PBEsol gives NbRh2 in P63/mmc a near-Fermi-level density of states (DOS, window half-width ≈ 0.2 eV) of 0.996 states/eV per atom, an arithmetic mean of the Voigt and Reuss shear moduli of 71.51 GPa, a VRH Young's modulus of 196.4 GPa, a C11 of 412.3 GPa, a C12 of 229.8 GPa and a C13 of 157.8 GPa. revTPSS predicts that the Sc-Ir-Cu compound Sc2IrCu in Fm-3m, no. 225 (+2.4% equibiaxial strain in (110)) has a near-Fermi-level density of states (DOS, window half-width ≈ 0.2 eV) of 0.606 states/eV per atom and a ⟨vF⟩ of 4.751 10⁵ m/s. HSE06 gives TlCu2Bi in Pmmn a near-Fermi-level density of states (DOS, window half-width ≈ 0.2 eV) of 0.301 states/eV per atom. r²SCAN+D3(BJ)-ATM predicts that V2RhSi2 in P4/mbm (on the lattice of Ti2RhSi2) has a near-Fermi-level density of states (DOS, window half-width ≈ 0.2 eV) of 0.600 states/eV per atom, a spin polarization near EF of 35.83 % and a largest local magnetic moment (spin contribution) of 1.388 μB. r²SCAN gives Ti2TaC3 (titanium tantalum carbide) in Immm, no. 71 a near-Fermi-level density of states (DOS, window half-width ≈ 0.2 eV) of 0.253 states/eV per atom, a directionally averaged bare plasma frequency of 5.704 eV and a direction-averaged ρλ of 10.85 10⁻¹⁶ Ω m². HISS predicts that Ga3Al2N3P2 in R3m (on the lattice of Ga3Al2N3As2) has a near-Fermi-level density of states (DOS, window half-width ≈ 0.2 eV) of 0.019 states/eV per atom. r²SCAN gives the Ru-Cu compound Ru2Cu in R32, no. 155 (lattice parameters set to Ru2Pt values) a near-Fermi-level density of states (DOS, window half-width ≈ 0.2 eV) of 1.383 states/eV per atom, a directionally averaged bare plasma frequency of 2.857 eV, a Drude ħω_p (ab-plane component) of 2.955 eV, a c-axis Drude plasma frequency of 2.650 eV, a direction-averaged ρλ of 11.04 10⁻¹⁶ Ω m² and a basal-plane ρλ of 11.52 10⁻¹⁶ Ω m². HISS predicts that SrZn2SnGe in I4mm (on the lattice of SrZn2GaGe) has a near-Fermi-level density of states (DOS, window half-width ≈ 0.2 eV) of 0.146 states/eV per atom. HISS gives Pb2CaBiBr2Cl in P4/mmm, no. 123 a near-Fermi-level density of states (DOS, window half-width ≈ 0.2 eV) of 0.112 states/eV per atom, an arithmetic mean of the Voigt and Reuss shear moduli of 13.69 GPa, a VRH Young's modulus of 36.08 GPa, a C11 of 75.39 GPa, a C12 of 15.22 GPa and a C13 of 11.61 GPa. TASK predicts that AlCo3Pt2 in P2/m (on the lattice of FeCo3Pt2) has a near-Fermi-level density of states (DOS, window half-width ≈ 0.2 eV) of 0.995 states/eV per atom, a spin polarization near EF of -72.87 % and a largest local magnetic moment (spin contribution) of 1.863 μB. r²SCAN gives Co4N in Pm-3m (+1.5% biaxial strain in the (111) plane) a near-Fermi-level density of states (DOS, window half-width ≈ 0.2 eV) of 0.898 states/eV per atom, a spin polarization near EF of -78.03 %, a largest local magnetic moment (spin contribution) of 2.107 μB, an E(ε) − E(0) of 3.859 meV atom⁻¹ and an average in-plane stress (σxx + σyy)/2 (tensile > 0) of 4.452 GPa. When Co4N (Pm-3m) is measured, the ordered moment is 1.48 μB (film, for Co, 300 K, XMCD). MS1 predicts that Si4C3Ge in P-43m, no. 215 (at a pressure of 3 GPa) has a near-Fermi-level density of states (DOS, window half-width ≈ 0.2 eV) of 0.124 states/eV per atom. PBEsol+SOC predicts that the Ni-Sn compound NiSn in Pm-3m, no. 221 has a near-Fermi-level density of states (DOS, window half-width ≈ 0.2 eV) of 0.570 states/eV per atom. vdW-DF3-opt1 gives the Cu-Ga-Sn compound CuGaSn in F-43m, no. 216 a near-Fermi-level density of states (DOS, window half-width ≈ 0.2 eV) of 0.367 states/eV per atom and a ⟨vF⟩ of 11.75 10⁵ m/s. PBEsol gives BaAg2AlS4 (barium silver aluminum sulfide) in I222, no. 23 a near-Fermi-level density of states (DOS, window half-width ≈ 0.2 eV) of 0.350 states/eV per atom, an arithmetic mean of the Voigt and Reuss shear moduli of 22.34 GPa, a VRH Young's modulus of 59.19 GPa, a Poisson's ratio from the Hill-averaged bulk and shear moduli of 0.325, a polycrystalline longitudinal sound velocity of 4.236 km/s and a polycrystalline shear wave velocity of 2.157 km/s. OFR2 gives HfZrSn in I4mm a near-Fermi-level density of states (DOS, window half-width ≈ 0.2 eV) of 0.515 states/eV per atom and a ⟨vF⟩ of 3.085 10⁵ m/s. rVV10 predicts that ordered GeS0.5Se0.5Te in P3m1, no. 156 (lattice parameters set to Sn2SSeTe2 values) has a near-Fermi-level density of states (DOS, window half-width ≈ 0.2 eV) of 0.913 states/eV per atom. PBEsol gives Ga3NPSb in P3m1, no. 156 (at a pressure of 6 GPa) (remark: doubtful) a near-Fermi-level density of states (DOS, window half-width ≈ 0.2 eV) of 0.206 states/eV per atom. TM gives SrAg2PbS4 (strontium silver lead sulfide) in I-42m, no. 121 (under uniaxial strain of -0.75% in the [100] direction) a near-Fermi-level density of states (DOS, window half-width ≈ 0.2 eV) of 0.560 states/eV per atom. WC predicts that In3P2 (indium phosphide) in R-3m, no. 166 (lattice parameters set to In3As2 values) has a near-Fermi-level density of states (DOS, window half-width ≈ 0.2 eV) of 0.316 states/eV per atom. BLYP predicts that NbSiAs in P4/nmm (on the lattice of NbSiSb) has a near-Fermi-level density of states (DOS, window half-width ≈ 0.2 eV) of 0.310 states/eV per atom. r²SCAN+rVV10 predicts that HfCuNi in I4mm (on the lattice of HfPdNi) has a near-Fermi-level density of states (DOS, window half-width ≈ 0.2 eV) of 0.379 states/eV per atom, a ⟨vF⟩ of 4.985 10⁵ m/s, a directionally averaged bare plasma frequency of 4.294 eV, a Drude ħω_p (ab-plane component) of 4.559 eV, a c-axis Drude plasma frequency of 3.708 eV and a direction-averaged ρλ of 14.56 10⁻¹⁶ Ω m². r²SCAN predicts that the Mo-Ru-Ni compound MoRu2Ni in P-6m2, no. 187 (at a pressure of 6 GPa) has a near-Fermi-level density of states (DOS, window half-width ≈ 0.2 eV) of 1.228 states/eV per atom, a ⟨vF⟩ of 3.299 10⁵ m/s, a directionally averaged bare plasma frequency of 6.171 eV, a Drude ħω_p (ab-plane component) of 6.468 eV, a c-axis Drude plasma frequency of 5.528 eV and a direction-averaged ρλ of 5.679 10⁻¹⁶ Ω m². HSE06 predicts that MnIn in P4/mmm has a near-Fermi-level density of states (DOS, window half-width ≈ 0.2 eV) of 0.304 states/eV per atom, a spin polarization near EF of -2.16 % and a largest local magnetic moment (spin contribution) of 4.476 μB. r²SCAN+SOC gives the Ni-Co-Pt compound NiCo2Pt in P4/mmm, no. 123 a near-Fermi-level density of states (DOS, window half-width ≈ 0.2 eV) of 0.742 states/eV per atom, a largest local magnetic moment (spin contribution) of 2.057 μB and a maximum on-site orbital magnetic moment (absolute value) of 0.088 μB. r²SCAN gives LiCu2Si (lithium copper silicide) in Fm-3m, no. 225 (at a pressure of 10 GPa) a near-Fermi-level density of states (DOS, window half-width ≈ 0.2 eV) of 0.202 states/eV per atom and a ⟨vF⟩ of 11.37 10⁵ m/s. PBEsol predicts that the Ru-Rh-Co compound Ru2RhCo in P2/m, no. 10 (lattice parameters set to Ru2RhPt values) has a near-Fermi-level density of states (DOS, window half-width ≈ 0.2 eV) of 1.401 states/eV per atom, a ⟨vF⟩ of 3.824 10⁵ m/s, a spin polarization near EF of 1.02 %, a largest local magnetic moment (spin contribution) of 1.035 μB, a directionally averaged bare plasma frequency of 7.489 eV and a direction-averaged ρλ of 4.548 10⁻¹⁶ Ω m². HSE06 gives the Nb-Pt compound NbPt3 in P63/mmc, no. 194 a near-Fermi-level density of states (DOS, window half-width ≈ 0.2 eV) of 0.406 states/eV per atom. r²SCAN+SOC gives the Y-Rh-In compound YRhIn2 in Cmcm, no. 63 (+0.8% equibiaxial strain in (100)) a near-Fermi-level density of states (DOS, window half-width ≈ 0.2 eV) of 0.535 states/eV per atom, an E(ε) − E(0) of 0.857 meV atom⁻¹ and an average in-plane stress (σxx + σyy)/2 (tensile > 0) of 0.713 GPa. OFR2 gives the La-Au-Zn-Ga compound LaAuZnGa2 in I-4m2, no. 119 (lattice parameters set to LaCuZnGa2 values) a near-Fermi-level density of states (DOS, window half-width ≈ 0.2 eV) of 0.342 states/eV per atom. HSE06 predicts that the Zr-Ag-Al compound ZrAgAl in P-6m2, no. 187 (under uniaxial strain of -0.75% in the [0001] direction) has a near-Fermi-level density of states (DOS, window half-width ≈ 0.2 eV) of 0.461 states/eV per atom, a ⟨vF⟩ of 4.800 10⁵ m/s, an E(ε) − E(0) of 0.276 meV atom⁻¹ and a uniaxial normal stress (compression negative) of -0.744 GPa. WC predicts that TaCuGe2 in P4/nmm has a near-Fermi-level density of states (DOS, window half-width ≈ 0.2 eV) of 0.259 states/eV per atom.